{"compound": "GaNbO4", "space_group": "No. 216", "method": "MS-B86bl", "V/N [Å³ per atom]": 25.2, "observed": "GaNbO4 (C2): volume = 12.59 Å³/atom (diffraction)"}
{"compound": "Ce2N2Se", "space_group": "No. 164", "system": "-3% (0001) biaxial strain, out-of-plane dimension fixed", "method": "HSE06", "average nearest-neighbor distance [Å]": 2.398, "shortest N nearest-neighbour distance [Å]": 2.250, "longest N–neighbour distance in the first coordination sphere [Å]": 2.288}
{"compound": "Sr2NbO4", "space_group": "No. 139", "system": "[110] axis strained uniaxially by +1%", "method": "HSEsol", "density of electronic states g(E) within roughly 0.2 eV on either side of the Fermi level [states/eV per atom]": 0.270, "E_strain [meV per atom]": 0.543, "longitudinal stress in uniaxial tension (+) or compression (−) [GPa]": 1.216}
{"compound": "Sc2SbTe", "space_group": "No. 160", "method": "HISS", "density of electronic states g(E) within roughly 0.2 eV on either side of the Fermi level [states/eV per atom]": 0.572, "mean Fermi velocity ⟨vF⟩ [10⁵ m/s]": 3.506}
{"compound": "CuPt-ordered GaAlAs2", "space_group": "No. 160", "method": "PET-OMat-S (machine-learned potential)", "formation energy [eV atom⁻¹]": -0.41}
{"compound": "MgZnO2", "space_group": "No. 123", "system": "external pressure of 15 GPa", "method": "TASK", "calculated band gap Eg [eV]": 3.65, "observed": "Mg0.5Zn0.5O (alloy): band gap = 4.5 eV (film)"}
{"compound": "SrAlB2O6", "space_group": "R-3", "system": "on the lattice of SrInB2O6", "method": "HSE06", "density of electronic states g(E) within roughly 0.2 eV on either side of the Fermi level [states/eV per atom]": 0.293}
{"compound": "Zr6CO2", "space_group": "No. 162", "method": "r²SCAN", "remark": "doubtful", "phonon-limited basal-plane resistivity at 300 K [μΩ·cm]": 145.6, "phonon-limited electrical resistivity ρc at 300 K [μΩ·cm]": 132.1, "λep": 0.992, "conduction-electron mean free path at 300 K [nm]": 1.390}
{"compound": "La2Pt2Al", "space_group": "No. 71", "system": "in the La2Ni2Al lattice", "method": "r²SCAN", "average nearest-neighbor distance [Å]": 2.740, "mean distance between the platinum site and the 10 closest atoms [Å]": 2.900}
{"compound": "CuAuSn2Sb2", "space_group": "No. 115", "method": "r²SCAN", "V/N [Å³ per atom]": 24.6}
{"compound": "LaVO4", "space_group": "No. 15", "system": "in the LaNbO4 lattice", "method": "HISS", "calculated lowest direct bandgap [eV]": 5.286}
{"compound": "Ti2HfNbC4", "space_group": "No. 99", "system": "in the Ti2TaNbC4 lattice", "method": "GGA-PBEsol", "bulk resistivity at room temperature [μΩ·cm]": 17.4}